Calculated properties

[HSE06+D3] trigonal F₂O₆P₂Ti [P3̄], 0.5 GPa: volume = 12.8 Å³/atom
[r2SCAN+D3(BJ)] C8H8Br4 [P21/c], at 1.5 GPa: volume = 12.0 Å³/atom; vs observed: C8H8Br4 (P21/c) at ambient pressure: volume = 13.40 Å³/atom (173 K, diffraction)
[r²SCAN] monoclinic CGeSn₈ [Cm]: volume = 29.2 Å³/atom
[PBEsol] orthorhombic NiRu₃ [Pmm2]: volume = 12.7 Å³/atom